DFT results

Formula & Symmetry & System & experiment & Method & Remark & Result \\
\hline
hexagonal-diamond Ge & P6_3/mmc & -2.4% biaxial strain in the (10-10) plane & unstrained Ge (Fd-3m): volume = 22.63 Å³/atom (298 K, diffraction) & GFN1-xTB (tight binding) & - & V/N 23.7 Å³ per atom \\
Cr3Ir & Pm-3n & +0.8% uniaxial strain along [110] & unstrained Cr3Ir (Pm-3n): volume = 12.85 Å³/atom (diffraction) & DFT (PBEsol) & - & V/N 12.1 Å³ per atom \\
GaBAsSb & R3m & at 1 GPa & - & SCAN & - & DOS near E_F (about ±0.2 eV) 0.320 states/eV per atom \\
Au6Cs4S5 & P31m & +4.5% biaxial strain in the (0001) plane & - & DFT (PBEsol) & - & direction-averaged hole mass m_h (harmonic mean) 2.292 m_e; E(ε) − E(0) 6.907 meV/atom; avg. in-plane stress (+ = tension) 0.775 GPa \\
H12CuGeN2O6 & P-1 & on the lattice of H12CuSnN2O6 & - & r2SCAN meta-GGA & - & net spin moment 0.05 μB per atom \\
Ni2SeO & P4/mmm & - & - & DFT (PBEsol) & - & DOS near E_F (about ±0.2 eV) 0.900 states/eV per atom; mean magnitude of the group velocity on the Fermi surface 4.479 10⁵ m/s; spin polarisation of the electronic states near the Fermi level -5.94 %; maximum spin magnetic moment on a single atom 0.434 μ_B \\
Ga4YN5 & R-3m & - & - & DFT (PBEsol) & - & electron effective mass m* 0.25 m_e \\
Pt2Co21B6 & Fm-3m & - & - & MACE-MPA-0 (machine-learned potential) & - & heat of formation -0.16 eV atom⁻¹ \\
Nb2TaNa3O9 & P-3m1 & +1% biaxial strain in the (0001) plane & - & DFT (PBE) & - & a 5.674 Å; lattice parameter c 6.818 Å; density ρ 5.064 g/cc; average nearest-neighbor distance ⟨d_NN⟩ 2.152 Å; shortest O nearest-neighbour distance 1.990 Å; maximum distance from O to its first-shell neighbors 1.998 Å \\
ZnK3H5 & I4/mcm & +0.75% biaxial strain in the (001) plane & - & HSE06@PBE & - & calculated band gap 4.80 eV \\
In & I-43d & - & - & rSCAN & - & DOS near E_F (about ±0.2 eV) 0.482 states/eV per atom \\
MoPb2 & P6222 & - & - & PET-OMat-S (machine-learned potential) & - & C44 39.58 GPa; polycrystalline Poisson's ratio ν (Hill average) 0.336; longitudinal wave velocity of the polycrystalline aggregate 3.309 km/s; polycrystalline shear wave velocity 1.644 km/s; Debye temperature Θ_D from the average sound velocity 194.4 K \\
CdScGe & P6_3mc & - & - & PET-OMAD-S (machine-learned potential) & without LO-TO splitting & ω_max(Γ) 232 cm⁻¹ \\
Mn2SiMoO7 & Cm & - & - & RPBE & - & maximum spin magnetic moment on a single atom 4.233 μ_B \\
Ga4PAs2Sb & R3m & - & - & GFN1-xTB (tight binding) & without LO-TO splitting & ω_max(Γ) 309 cm⁻¹ \\
ZnHgSeTe & Pmm2 & +1% biaxial strain in the (100) plane & - & DFT (PBE) & - & a 4.319 Å; cell parameter along the b axis 4.450 Å; lattice parameter c 6.309 Å; density ρ 6.470 g/cc; average nearest-neighbor distance ⟨d_NN⟩ 2.629 Å; shortest Se nearest-neighbour distance 2.545 Å \\